Cl4Zr [P2/c, monoclinic] was studied in PBE+D3(BJ) (remark: doubtful), where its m_h* (harmonic average over directions) equals 1.812 m₀.

Within PBEsol, GaInO3 [R3c, rhombohedral] is found to have a m_h* (harmonic average over directions) of 1.524 m₀.

BiO6Sc2Y [P-6m2, hexagonal] (superlattice, 2/2 stacking) was studied in PBE, where its m_h* (harmonic average over directions) equals 1.750 m₀.

S6SeSn4Te [C2, monoclinic] (superlattice, 1/1 stacking) was studied in PBEsol (remark: doubtful), where its m_h* (harmonic average over directions) equals 0.716 m₀.

Within r2SCAN, Zn4TeSSe2 [P3m1] (2 + 2 superlattice) is found to have a m_h* (harmonic average over directions) of 0.324 m₀.

Within r2SCAN, Cd2Hg2S3Se [Pmm2] (2 + 2 superlattice) is found to have a m_h* (harmonic average over directions) of 0.128 m₀.

wurtzite InP [P63mc, hexagonal] was studied in LDA, where its m_h* (harmonic average over directions) equals 0.145 m₀. Experiment gives InP (P63mc) a hole mass of 0.81 m_e (nanostructure, along c, magneto-photoluminescence up to 29 T).

Within PBE, Mg3Zn3S4Se2 [R3] (1 + 1 superlattice) is found to have a m_h* (harmonic average over directions) of 0.400 m₀.

Within r2SCAN+rVV10, Al2InN3 [Imm2, orthorhombic] (remark: doubtful) is found to have a m_h* (harmonic average over directions) of 1.305 m₀.

GeSSeSn [Pm, monoclinic] was studied in r2SCAN+rVV10, where its m_h* (harmonic average over directions) equals 0.434 m₀.

Within GFN1-xTB (tight binding), MoS2Se2W [P-6m2, hexagonal] (superlattice, 2/2 stacking) is found to have a m_h* (harmonic average over directions) of 1.049 m₀, a Hill shear modulus of 29.85 GPa, a Hill Young's modulus E_H of 75.62 GPa, an elastic stiffness constant C11 of 166.6 GPa, an elastic stiffness constant C12 of 31.93 GPa and an elastic stiffness constant C13 of 12.02 GPa.

Within RPBE+D3, Cd2HgSe2Te2Zn [Pc, monoclinic] (superlattice, 2/2 stacking) (remark: doubtful: the gap is so narrow that the bands may be inverted) is found to have a m_h* (harmonic average over directions) of 0.085 m₀.

Within PBEsol, S2SeTeZn4 [P-4m2, tetragonal] (superlattice, 2/2 stacking) is found to have a m_h* (harmonic average over directions) of 0.307 m₀.

Within PBE, LaTeBr [Pnma] is found to have a m_h* (harmonic average over directions) of 0.505 m₀.

Pb2S2SeSn2Te [Pm, monoclinic] (superlattice, 2/2 stacking) was studied in PBE (remark: doubtful), where its m_h* (harmonic average over directions) equals 0.275 m₀.

Within revPBE, AuNaORb2 [P4/mmm, tetragonal] (remark: doubtful) is found to have a m_h* (harmonic average over directions) of 1.418 m₀.

Li2NbO6Ta [R3, rhombohedral] (superlattice, 1/1 stacking) was studied in PBE, where its m_h* (harmonic average over directions) equals 2.136 m₀.

Within r2SCAN, Sn2GeSiO8 [Cmmm] is found to have a m_h* (harmonic average over directions) of 1.396 m₀.

Within PBEsol, Al2GaInO6 [Pm, monoclinic] (superlattice, 2/2 stacking) (remark: doubtful) is found to have a m_h* (harmonic average over directions) of 4.579 m₀.

Cu2GaO4Sc [P-3m1, trigonal] (superlattice, 1/1 stacking) was studied in PBEsol (remark: doubtful), where its m_h* (harmonic average over directions) equals 1.221 m₀.

ordered Al0.5Ga0.5As [P3m1, trigonal] (superlattice, 3/3 stacking) was studied in PBE+D3, where its m_h* (harmonic average over directions) equals 0.185 m₀.

Within PBEsol, Sc2InN3 [Immm] (remark: doubtful) is found to have a m_h* (harmonic average over directions) of 0.574 m₀.

HfO3Zn [R-3c, rhombohedral] was studied in mBJ, where its m_h* (harmonic average over directions) equals 1.988 m₀.

Within PBE, GeHf2O8Si [Cmmm, orthorhombic] (superlattice, 2/2 stacking) is found to have a m_h* (harmonic average over directions) of 1.992 m₀.

AlBrInP [Pm, monoclinic] (superlattice, 2/2 stacking) was studied in PBE+D3, where its m_h* (harmonic average over directions) equals 0.644 m₀.

Within LAK, GaAlSbAs [Pc] (2 + 2 superlattice) (remark: doubtful) is found to have a m_h* (harmonic average over directions) of 0.315 m₀.

ordered Sc0.5In0.5N [P3m1, trigonal] (superlattice, 4/4 stacking) was studied in revPBE, where its m_h* (harmonic average over directions) equals 1.085 m₀.

Within PBE, Al2AsGa2P3 [Pm, monoclinic] (superlattice, 2/2 stacking) is found to have a m_h* (harmonic average over directions) of 0.236 m₀.

Within PBE, AlAsGaInP2 [Pmm2, orthorhombic] (superlattice, 2/2 stacking) is found to have a m_h* (harmonic average over directions) of 0.185 m₀.

Within PBEsol, Cd3SSe2 [Imm2, orthorhombic] is found to have a m_h* (harmonic average over directions) of 0.170 m₀.

tetragonal BaO2 [I4/mmm, tetragonal] was studied in PBE+D3, where its m_h* (harmonic average over directions) equals 3.021 m₀.

HgZnSSe [P3m1] was studied in PBEsol (remark: doubtful: the gap is so narrow that the bands may be inverted), where its m_h* (harmonic average over directions) equals 0.082 m₀.